AuCN (P6mm): theory against experiment

Highest zone-center phonon (calculated without LO-TO splitting): calculated: optB86b-vdW 2247 cm⁻¹; rVV10 2205 cm⁻¹; HSE06+D3 2362 cm⁻¹; r2SCAN+D3(BJ) 2280 cm⁻¹; sX-LDA 2442 cm⁻¹; optB88-vdW 2208 cm⁻¹; rev-vdW-DF2 2248 cm⁻¹; r2SCAN+rVV10 2273 cm⁻¹ | experiment: 2236 cm⁻¹ (powder, infrared spectroscopy)